Computed values

| crystal | space group | case | method | remark | result | experimental value |
|---|---|---|---|---|---|---|
| YAcSb2Te2 | P4mm, no. 99 | - | r2SCAN+rVV10 | - | calculated density 7.31 g cm⁻³; E_hull (compound itself excluded from the hull) 42 meV atom⁻¹; cohesive energy per atom 4.50 eV atom⁻¹; Fermi-level density of states 0.23 per eV per atom | - |
| CaHf5TiTaCo7Sb7As | R3m, no. 160 | - | HSE06 hybrid DFT | - | computed Eg^dir 1.30 eV | - |
| FeNi2Pd | P4/mmm, no. 123 | - | r2SCAN meta-GGA | - | magnetic moment 1.29 μB per atom | - |
| hawleyite (CdS) | - | - | r2SCAN+rVV10 | - | formation energy per atom -0.79 eV atom⁻¹ | formation enthalpy -147.6 kJ/mol (powder, 298 K, oxide melt drop solution calorimetry) |
| PbCd(BO3)2 | R-3, no. 148 | - | r2SCAN meta-GGA | - | r2SCAN-calculated ε_inf 4.06 | - |
| (20-21)-oriented NiAs-type MgPo surface | P63/mmc, no. 194 | - | r2SCAN+rVV10 | - | surface energy per unit area 0.51 J m-2 | - |
| Al6Si6B7N7Se6 | P3 | - | r2SCAN+rVV10, harmonic | - | min ω_opt(Γ) (r2SCAN, < 0 if imaginary) 2 cm-1; ω_max(Γ) (r2SCAN, no LO-TO splitting) 1413 cm-1; lowest phonon frequency at cell-doubling wave vectors from r2SCAN (negative values denote imaginary modes) -4 cm-1; upper limit of the r2SCAN phonon spectrum 1534 cm-1 | - |
| Ho3O3(AsO4) | C2/m, no. 12 | - | HSE06 hybrid DFT | 4f levels left out | computed bandgap energy 5.58 eV | - |
| (001)-oriented Pb3MoO6 surface | P21/m, no. 11 | - | r2SCAN meta-GGA | - | IP 6.94 eV | - |
| TmBi2O4I | P4/mmm, no. 123 | - | r2SCAN+rVV10 | - | formation energy per atom -2.18 eV atom⁻¹ | - |
| RaNbO3 | P63/mmc | - | r2SCAN meta-GGA | - | lowest principal plasma energy 1.71 eV; ratio of the two largest principal plasma energies (smaller/larger) 1; solar absorptance of a flat surface 67 %; luminous transmittance in daylight (10 nm film) 92 %; quasi-static Q_LSPR (−ε1/ε2) at 633 nm 0.00; spectral reflectance at 633 nm 10 % | - |
| NiPtS2Br2 | P-3m1, no. 164 | temperature: 300 | HSE06+D3 | - | relative weight of the four-phonon channel in the scattering of phonons that carry heat, from HSE06-based Boltzmann transport at 300 K 8.7 %; cutoff MFP giving half of the total lattice thermal conductivity at 300 K by the BTE with the HSE06 hybrid functional 105.6 nm | - |
| Ca2ZnSb2 | Pm | - | r2SCAN meta-GGA | - | cell volume per atom 27.8 A^3/atom | - |
| Zn2SiSe4 | P-42m | - | r2SCAN+rVV10 | - | computed Eg^dir 2.12 eV | - |
| Bi2RuTe4 | R-3m | - | r2SCAN+rVV10 | - | K0 38 GPa | - |
| AgBiS2 | C2/c | temperature: 300 | Boltzmann equation in PET-MAD, on a structure that the potential relaxed and DFT didn't | - | average phonon linewidth-to-frequency ratio at 300 K from the Boltzmann transport equation with a machine-learned interatomic potential 9.20 % | - |
| Cs3In2As3 | C2/m, no. 12 | temperature: 300 | Boltzmann equation in the hybrid HSE06 | - | average lattice thermal conductivity at 300 K from the Boltzmann transport equation (HSE06) 0.27 W/mK; smallest principal value of the HSE06 BTE lattice thermal conductivity tensor at 300 K 0.15 W/mK; ratio of largest to smallest principal lattice thermal conductivity at 300 K from the phonon Boltzmann equation at the HSE06 level 3.02; avg. phonon linewidth/frequency (300 K, BTE, HSE06) 7.20 %; relative coherence contribution to the lattice thermal conductivity at 300 K (BTE, HSE06) 34.00 % | - |
| α-GeTe | - | - | r2SCAN meta-GGA | - | computed bandgap energy 0.58 eV | band gap 0.6 eV (distorted rock salt) |
| CsCuScTe3 | Cmcm | (010) surface | r2SCAN+rVV10 | - | work function Φ 2.24 eV | - |
| (110)-oriented ScZr4Os5 surface | C2/m, no. 12 | - | r2SCAN meta-GGA | - | surface energy per unit area 2.71 J m-2 | - |
| LiY3O3N | Pm-3m, no. 221 | - | r2SCAN meta-GGA | - | cell volume per atom 13.2 A^3/atom | - |
| Ta3Be2GaC | Fd-3m, no. 227 | - | r2SCAN meta-GGA | - | calculated density 11.64 g cm⁻³; E_hull (compound itself excluded from the hull) 51 meV atom⁻¹; cohesive energy per atom 6.41 eV atom⁻¹; Fermi-level density of states 0.31 per eV per atom | - |
| ordered RuSe1.5S0.5 | R-3, no. 148 | - | r2SCAN+rVV10 | - | calculated density 7.71 g cm⁻³; E_hull (compound itself excluded from the hull) 40 meV atom⁻¹; cohesive energy per atom 4.65 eV atom⁻¹ | - |
| Sn2TeSe | P21/m | temperature: 900, bands: hse06, carriers: electrons, doping: 19 | AMSET without the carriers' screening of phonons (r2SCAN's bands fitted to HSE06's, with spin-orbit coupling) | - | fraction of electron scattering due to polar phonons in the pure crystal at 900 K 75 %; intrinsic electron–polar-phonon scattering rate at 900 K 101.6 per ps; Seebeck coefficient calculated with AMSET at 900 K and an electron concentration of 10¹⁹ cm⁻³ -469 μV K⁻¹ | - |